First-principles data

We ran rVV10 on an O$_{\mathrm{F}}$ center (site 6 of 6) in ZnAs$_2$F$_{12}$ (space group No. 2) (1 out of 36) and found that its calculated widest gap near the Fermi level is 1.445 eV and its calculated gap between filled and empty levels is 0.971 eV. When francium lutetium oxide (FrLuO$_2$) (space group No. 194) is calculated with DFT-PBEsol, the calculated widest gap near the Fermi level is 2.356 eV and the calculated gap between filled and empty levels is 2.356 eV. We ran DD-RSH-CAM on Al$_4$Ga$_2$N$_3$P$_3$ (space group No. 8) and found that its calculated widest gap near the Fermi level is 1.143 eV and its calculated gap between filled and empty levels is 1.143 eV. When a Si$_{\mathrm{B}}$ center in Tl$_3$BO$_3$ (space group No. 176) (1 out of 4) is calculated with DFT-HSE06, the calculated widest gap near the Fermi level is 1.456 eV and the calculated gap between filled and empty levels is 0.000 eV. We ran DFT-PBEsol on a S$_{\mathrm{Te}}$ center (site 1 of 3) in ordered Hg$_{0.2}$Zn$_{0.8}$Te (space group No. 119) (1 out of 25) and found that its calculated widest gap near the Fermi level is 0.656 eV and its calculated gap between filled and empty levels is 0.656 eV. We ran DFT-r2SCAN on magnesium manganese tin oxide (MgMn$_2$SnO$_6$) (space group No. 146) (remark: doubtful) and found that its calculated widest gap near the Fermi level is 0.896 eV. When a neutral V$_{\mathrm{Li}}$ center in a sheet of lithium tin bromide (LiSnBr$_3$) (20-atom supercell) is calculated with DFT (LDA) (remark: doubtful: the moment doesn't fit the electron count, so bands are partly filled on this k-mesh), the calculated widest gap near the Fermi level is 1.963 eV and the calculated gap between filled and empty levels is 0.000 eV. We ran DFT-HSE06 on an Al$_{\mathrm{Cd}}$ center (site 1 of 2) in cadmium mercury selenide (Cd$_2$HgSe$_3$) (space group No. 146) (1 out of 8) and found that its calculated widest gap near the Fermi level is 0.736 eV and its calculated gap between filled and empty levels is 0.000 eV. We ran DFT-HSE06 on a Cd$_{\mathrm{Al}}$ center (site 2 of 2) in gallium aluminum arsenide (Ga$_2$AlAs$_3$) (space group No. 146) (1 out of 4) (remark: doubtful) and found that its calculated widest gap near the Fermi level is 1.177 eV. When a Se$_{\mathrm{S}}$ center (5-fold site) in Na$_3$POS$_3$ (space group No. 36) (4.17% Se doping) is calculated with DFT-r2SCAN, the calculated widest gap near the Fermi level is 3.322 eV and the calculated gap between filled and empty levels is 3.322 eV. When a Be$_{\mathrm{Mg}}$ center in chalcopyrite MgSiP$_2$ (1 out of 10) is calculated with TPSSh, the calculated widest gap near the Fermi level is 1.937 eV and the calculated gap between filled and empty levels is 1.937 eV. In the lab, undoped MgSiP2 (chalcopyrite, I-42d) shows a band gap of 2.34 eV (UV-vis-NIR transmittance). We ran DFT-PBEsol on N substituting for O in Cs3AuO (space group P63/mmc) (1 in 6) and found that its calculated widest gap near the Fermi level is 0.557 eV and its calculated gap between filled and empty levels is 0.557 eV. When a Ca$_{\mathrm{Sb}}$ center (site 2 of 2) in hexagonal GeSb$_4$Te$_7$ (1 out of 12) is calculated with optB88-vdW, the calculated widest gap near the Fermi level is 0.376 eV and the calculated gap between filled and empty levels is 0.000 eV. In the lab, GeSb4Te7 (amorphous) shows an optical gap of 0.5 eV (film, optical transmission). We ran DSH on a neutral V$_{\mathrm{S}}$ center (site 7 of 8) in ordered Hg$_{0.375}$Zn$_{0.625}$S (space group No. 6) (32-atom supercell) and found that its calculated widest gap near the Fermi level is 2.522 eV and its calculated gap between filled and empty levels is 2.522 eV. We ran OFR2 on Co substituting for Al in AlPS3Se (space group P1) (1 in 6) and found that its calculated widest gap near the Fermi level is 0.560 eV and its calculated gap between filled and empty levels is 0.195 eV. We ran DFT-HSE06 on a Se$_{\mathrm{P}}$ center in ordered Ga$_{0.75}$Al$_{0.25}$P (space group No. 121) (1 out of 16) and found that its calculated widest gap near the Fermi level is 1.929 eV and its calculated gap between filled and empty levels is 0.000 eV. When Si substituting for Al (site 3 of 3) in GaAl6N7 (space group Imm2) (16.7% Si) is calculated with DFT-HSE06, the calculated widest gap near the Fermi level is 3.797 eV and the calculated gap between filled and empty levels is 0.000 eV. We ran MN15 on I (space group No. 63) and found that its calculated widest gap near the Fermi level is 3.678 eV and its calculated gap between filled and empty levels is 3.678 eV. Experiment gives I2 (orthorhombic) a band gap of 1.3 eV (approximate value). We ran DFT-HSE06 on Zn$_3$CdS$_3$Te (space group No. 160) and found that its calculated widest gap near the Fermi level is 1.974 eV and its calculated gap between filled and empty levels is 1.974 eV. When a Bi$_{\mathrm{Ge}}$ center in SrBaGeSe$_4$ (space group No. 11) (1 out of 4) is calculated with DFT-r2SCAN, the calculated widest gap near the Fermi level is 1.222 eV and the calculated gap between filled and empty levels is 0.303 eV. When MnMgC$_2$O$_6$ (space group No. 148) is calculated with DFT-HSE06, the calculated widest gap near the Fermi level is 5.450 eV, the calculated gap between filled and empty levels is 5.450 eV and the largest spin moment on one atom is 4.495 μB. We ran HLE17 on a vanadium atom occupying a niobium lattice site in Nb$_2$Cs$_5$S$_4$Cl$_9$ (space group No. 71) (1 out of 4) and found that its calculated widest gap near the Fermi level is 1.353 eV and its calculated gap between filled and empty levels is 1.353 eV. When ordered Mg$_{0.125}$Zn$_{0.875}$O (space group No. 160) is calculated with DFT-PBEsol, the calculated widest gap near the Fermi level is 0.765 eV and the calculated gap between filled and empty levels is 0.765 eV. We ran DFT-HSE06 on a Mo$_{\mathrm{Sn}}$ center in ordered chalcopyrite SnZnP$_2$ (1 out of 10) and found that its calculated widest gap near the Fermi level is 1.401 eV, its calculated gap between filled and empty levels is 1.401 eV, its net spin moment of the cell is 2 μB and its largest spin moment on one atom is 1.360 μB. In the lab, SnZnP2 (chalcopyrite, I-42d) shows a band gap of 1.45 eV (300 K, direct, undoped).